Calculated properties

Crystal; Space group; Case; Functional; Remark; Result; experiment
Sn5Si; P1; -; r²SCAN; -; formation energy 0.04 eV per atom; -
rutile-type vanadium(II) fluoride; -; -; r2SCAN+U+rVV10; -; calculated band gap 2.47 eV; -
Ga2V4S7; R3m; -; r²SCAN; -; net magnetic moment 0.00 μB per atom; -
Zr6RuO; P-1; -; r²SCAN; -; volume 19.2 Å³ per atom; -
MnFeO2(OH); Cmc21; -; r2SCAN+U+rVV10; -; formation energy -1.63 eV per atom; -
NaSrAuHgAs2; P3m1; -; r2SCAN+rVV10; -; "density 7.89 g/cm³; energy above competing phases 30 meV/atom; cohesive energy 2.96 eV/atom; states at Fermi level 0.06 per eV per atom"; -
Hf2TaC2N; P3m1; -; r²SCAN; -; calculated band gap 0.00 eV; -
LaMnHfO5; Cc; -; r2SCAN+U; -; "density 7.78 g/cm³; energy above competing phases 67 meV/atom; states at Fermi level 0.06 per eV per atom"; -
CsK2Si2NH4F20; P1; -; r²SCAN; -; net magnetic moment 0.00 μB per atom; -
CaPb2SnTe2Se2; P4/mmm; -; r2SCAN+rVV10; -; "shear modulus 28 GPa; Young's modulus 70 GPa"; -
Cu2PtSi; P1; -; r²SCAN; -; "density 11.40 g/cm³; energy above competing phases 86 meV/atom; cohesive energy 4.79 eV/atom; states at Fermi level 0.24 per eV per atom"; -
antifluorite magnesium silicide; -; -; r2SCAN+rVV10; -; formation energy -0.20 eV per atom; formation enthalpy = -67 kJ/mol
ScHf3N5; P-1; -; r²SCAN; -; volume 12.8 Å³ per atom; -
YScMnNiIr; P4/nmm; -; r²SCAN; -; formation energy -0.56 eV per atom; -
SrCoGe; I41md; (110) face; r²SCAN; -; work function 3.19 eV; -
perovskite KVF3; Pm-3m; -; r2SCAN+U; -; calculated least direct gap 2.96 eV; -
NbWMn4; F-43m; -; r²SCAN; -; "density 9.77 g/cm³; energy above competing phases 104 meV/atom; cohesive energy 4.47 eV/atom; states at Fermi level 1.18 per eV per atom"; -
Co2NiIr3; P-62m; (11-20) surface; r²SCAN; -; surface energy 2.43 J/m²; -
MgCr2ZrTe5; Cm; -; r2SCAN+rVV10; -; "density 6.06 g/cm³; energy above competing phases 30 meV/atom; cohesive energy 3.82 eV/atom; states at Fermi level 0.32 per eV per atom"; -
AcRhO3; Pnma; -; r²SCAN; -; volume 13.1 Å³ per atom; -
SrW4Ge; P-6m2; -; r²SCAN; -; "density 12.71 g/cm³; energy above competing phases 872 meV/atom; cohesive energy 5.63 eV/atom; states at Fermi level 0.91 per eV per atom"; -
Ta5Co2C5; I4/mmm; -; r²SCAN; the magnetic order is undecided; "largest atomic moment 1.74 μB; magnetisation 0.29 T; size of the spin polarisation at Fermi level 15 %; lead of parallel spins over the best other order 1 meV per magnetic atom"; -
TiMo3B8; Pm; -; r²SCAN; -; "density 6.65 g/cm³; energy above competing phases 53 meV/atom; cohesive energy 6.49 eV/atom; states at Fermi level 0.31 per eV per atom"; -
Mg2Ti2Se5; P21/m; -; r2SCAN+rVV10; -; formation energy -1.35 eV per atom; -
CoGaAl2; Cm; -; PET-MAD, harmonic, on a structure that the potential relaxed and DFT didn't; -; "lowest optical phonon at Γ (negative if imaginary) by a learned potential 84 cm⁻¹; highest phonon at Γ without the LO shift by a learned potential 407 cm⁻¹; lowest phonon among the waves that double the cell (negative if imaginary) by a learned potential 55 cm⁻¹; most imaginary phonon (negative, or 0 if there is none) by a learned potential 0 cm⁻¹; top of the phonon spectrum by a learned potential 426 cm⁻¹; mean phonon frequency by a learned potential 231 cm⁻¹"; -
W4Ge3; C2/m; -; r²SCAN; -; "density 14.74 g/cm³; energy above competing phases 116 meV/atom; cohesive energy 6.10 eV/atom; states at Fermi level 0.29 per eV per atom"; -
Zr2WMn2Fe; Cmcm; -; r²SCAN; -; bulk modulus 131 GPa; -
Th3IrH4O4; Amm2; -; r2SCAN+rVV10; -; net magnetic moment 0.00 μB per atom; -
TlAgBiF6; Cmmm; -; r²SCAN; -; bulk modulus 77 GPa; -
ZrNbMoN5; P21/c; -; r²SCAN; -; calculated least direct gap 1.47 eV; -
manganese dioxide; I4/m; (130) face; r2SCAN+U; -; surface energy 1.12 J/m²; -
BaCaIn4Bi2Sb2; R-3m; -; r2SCAN+rVV10; -; net magnetic moment 0.00 μB per atom; -